First-principles data

When Co2PtRuSi4 [Pm] is calculated with GGA-PBEsol, the volume is 12.7 A^3/atom.
When IrPtSi2 [Pmc21] is calculated with PW91, the density of states N(E) averaged over approximately EF ± 0.2 eV is 0.148 states/eV per atom.
We ran r²SCAN on tetragonal GaN4Sc3 [No. 123] and found that its bulk modulus K is 210 GPa.
When orthorhombic N2TaW [No. 25] (+1.5% biaxial strain in the (001) plane) is calculated with LAK, the computed band gap Eg is 0.00 eV.
We ran GFN1-xTB (tight binding) on monoclinic GeSi [No. 11] (-2% biaxial strain in the (001) plane) and found that its softest optical mode frequency at q = 0 (negative if unstable) is 64.70 1/cm.
We ran PBE+rVV10L on hexagonal Se4TaV [No. 187] (+1.6% biaxial strain in the (0001) plane, other dimensions held) and found that its density of states N(E) averaged over approximately EF ± 0.2 eV is 0.653 states/eV per atom, its DOS spin polarization near EF is -25.12 % and its maximum local spin moment is 0.906 Bohr magnetons.
We ran GGA-PBE on rhombohedral BaHfMn2O6 [No. 146] and found that its mh* (harmonic average over directions) is 2.328 m_0 and its maximum local spin moment is 4.287 Bohr magnetons.
When hexagonal HfSi [No. 194] is calculated with PET-OMat-S (machine-learned potential), the ΔHf is -0.15 eV per atom. Experiment gives HfSi (Pnma) a formation enthalpy of -0.737 eV/atom (298 K, listed as formation energy).
When hexagonal CsF9K2Mn3 [No. 194] is calculated with PBE+U, the net magnetic moment μ is 0.00 μB per atom.
We ran GFN1-xTB (tight binding) on monoclinic CGe4 [No. 12] and found that its volume is 19.3 A^3/atom.
When wurtzite AsGa [No. 186] is calculated with PBE+D3(BJ), the computed band gap Eg is 0.42 eV. As measured, AsGa (phase not stated) has a band gap of 1.43 eV (near room temperature).
We ran GGA-PBEsol on rhombohedral Li2NbOsS6 [No. 148] and found that its density of states N(E) averaged over approximately EF ± 0.2 eV is 0.716 states/eV per atom.
When orthorhombic GeHf2O6 [No. 21] is calculated with SevenNet-0 (machine-learned potential), the volume is 22.3 A^3/atom.
We ran GGA-PBE on monoclinic Nb2O8TiV [No. 8] (-2.4% biaxial strain in the (001) plane) and found that its density of states N(E) averaged over approximately EF ± 0.4 eV is 0.368 states/eV per atom, its DOS spin polarization near EF is 65.08 % and its maximum local spin moment is 1.587 Bohr magnetons.
When marcasite FeS2 (+2% biaxial strain in the (001) plane) is calculated with PET-MAD-S 1.6 (machine-learned potential), the volume is 13.9 A^3/atom. Experimentally, unstrained FeS2 (Pnnm) has a volume of 13.61 Å³/atom (diffraction).
When LaLuO3 [P3m1] (-0.8% biaxial strain in the (0001) plane) is calculated with HSE06, the computed band gap Eg is 5.74 eV. In experiments on LaLuO3 (Pnma), the optical gap is 5.6 eV (at an unstated temperature, on a single crystal).
When rhombohedral Cl6Re [No. 148] (-3% uniaxial strain along [0001]) is calculated with LDA (remark: doubtful), the volume is 20.9 A^3/atom.
We ran GGA-PBEsol on tetragonal MoN2Ta [No. 123] (on the lattice of TaNbN2) and found that its net magnetic moment μ is 0.00 μB per atom.
When tetragonal CoPdSi2 [No. 99] is calculated with GGA-PBE, the volume is 12.9 A^3/atom.
When tetragonal GeO4Zr [No. 125] is calculated with GGA-PBEsol (remark: doubtful), the mh* (harmonic average over directions) is 1.987 m_0.
We ran PBE+U on Eu5Cd2Zn3 [P4/mmm] and found that its lattice parameter a is 3.894 Å and its unit-cell edge length c is 19.62 Å.
We ran rVV10 on tetragonal CaS4Sn2Zn [No. 99] (at 2 GPa) and found that its density of states N(E) averaged over approximately EF ± 0.2 eV is 0.192 states/eV per atom.
When monoclinic CsF5KMn [No. 12] is calculated with r²SCAN, the maximum local spin moment is 3.760 Bohr magnetons.
When tetragonal Fe9Pd2Pt [No. 123] is calculated with MACE-MPA-0 (machine-learned potential), the elastic stiffness constant C44 is 82.76 GPa and the νH is 0.370.
When zircon-type LuO4P [No. 141] is calculated with GGA-PBEsol, the theoretical density is 6.524 g/cc, the average nearest-neighbor distance is 1.665 Å, the lattice parameter a is 6.796 Å, the unit-cell edge length c is 5.952 Å and the smallest separation between any lutetium atom and another atom is 2.253 Å. Measurements on LuO4P (I41/amd) find a density of 6.5 g/cm³ (single crystal, Ce-activated) and a = 6.785, c = 5.947 Å (xenotime, single crystal, single-crystal X-ray diffraction).
When AuBiH4 [Cmmm] is calculated with PBE+D3(BJ), the volume is 12.6 A^3/atom.
When tetragonal CuTa [No. 129] is calculated with GGA-PBEsol, the density of states N(E) averaged over approximately EF ± 0.2 eV is 0.940 states/eV per atom and the average electron speed at the Fermi level is 3.168 10⁵ m/s.
We ran PET-OMat-S (machine-learned potential) on orthorhombic CoO5SrY2 [No. 71] (+2.4% biaxial strain in the (001) plane) and found that its volume is 14.0 A^3/atom.
When CaGaGeH [P3m1] (+2% biaxial strain in the (0001) plane) is calculated with r²SCAN, the softest optical mode frequency at q = 0 (negative if unstable) is 134.1 1/cm.
We ran GGA-PBEsol on monoclinic Al2NP [No. 8] and found that its computed band gap Eg is 0.32 eV.
When orthorhombic Mo2NbTi [No. 44] is calculated with GGA-PBE, the volume is 16.4 A^3/atom.
When rhombohedral Al2FeO6Ru [No. 146] is calculated with MACE-MPA-0 (machine-learned potential) (remark: without LO-TO splitting), the top zone-centre optical mode is 600 1/cm.